Computed values

[MACE-MPA-0 (machine-learned potential)] AuAg₄In intermetallic (P2/m, no. 10): atomic volume = 19 Å³/atom
[DFT-PBEsol] cesium lithium silver bromide CsLiAg₂Br₄ (I222, no. 23): atomic volume = 31 Å³/atom
[DFT-HSE06] Zr4RuCu (Cmmm), -0.5% biaxial strain in the (100) plane: atomic volume = 19 Å³/atom
[HISS] yttrium nickel boride YNiB₂ (Amm2, no. 38), at p = 4 GPa: atomic volume = 13 Å³/atom
[MACE-MPA-0 (machine-learned potential)] InS₂Sb (P4/mmm, no. 123): atomic volume = 24 Å³/atom
[WC] AsB₂N (I4̄2d, no. 122): atomic volume = 9 Å³/atom
[PBEsol+D3(BJ)] LiBeP (P4/nmm), +0.75% uniaxial strain along [001]: atomic volume = 12 Å³/atom [experiment: unstrained LiBeP (P4/nmm): volume = 13.15 Å³/atom (diffraction)]
[DFT-PBEsol] ZnSn intermetallic (Pm3̄m, no. 221): atomic volume = 21 Å³/atom
[DFT-PBEsol] francium copper titanium telluride Fr₂Cu₂TiTe₄ (C222, no. 21): atomic volume = 32 Å³/atom
[MS-B86bl] Ti₂ZnGa intermetallic (P4/mmm, no. 123): atomic volume = 15 Å³/atom
[MACE-MPA-0 (machine-learned potential)] lead aluminum niobium oxide Pb₂AlNbO₆ (Pmm2, no. 25): atomic volume = 13 Å³/atom
[DFT-HSE06] Sc₄Ir₂Au intermetallic (R3̄m, no. 166): atomic volume = 19 Å³/atom
[DFT-HSE06] NiAu₄Cd intermetallic (P4/mmm, no. 123): atomic volume = 17 Å³/atom
[r2SCAN+D3(BJ)] C₂HgN₂ (I4̄2d, no. 122), at p = 2 GPa: atomic volume = 18 Å³/atom [experiment: C2HgN2 (I-42d) at ambient pressure: volume = 20.64 Å³/atom (diffraction)]
[DFT-PBEsol] BrClH₂K₄ (P2/m, no. 10), at p = 6 GPa: atomic volume = 22 Å³/atom
[vdW-DF3-opt1] Sn2SiGeSe6 (R3): atomic volume = 25 Å³/atom
[PET-MAD-S 1.6 (machine-learned potential)] Cd₆S₃SnTe₄ (Imm2, no. 44): atomic volume = 27 Å³/atom
[DFT-PBEsol] AgCuGa2Se4 (I-4), at 4 GPa: atomic volume = 22 Å³/atom
[MS-PBEl] Ga₃NP₂ (Imm2, no. 44), biaxially strained by +1.6% in the (001) plane: atomic volume = 17 Å³/atom
[MS2] TaPt intermetallic (P4/mmm, no. 123): atomic volume = 16 Å³/atom
[DFT-PBEsol] B1 scandium nitride: atomic volume = 11 Å³/atom [experiment: volume = 10.94 Å³/atom (diffraction)]
[MS0] Pt₂AgZn intermetallic (Pmmm, no. 47): atomic volume = 15 Å³/atom
[DFT-r2SCAN] lithium indium gallium oxide Li₂InGaO₄ (I4̄, no. 82), at p = 3 GPa: atomic volume = 11 Å³/atom
[r2SCAN+SOC] Ba₄PSb (P4/mmm, no. 123): atomic volume = 42 Å³/atom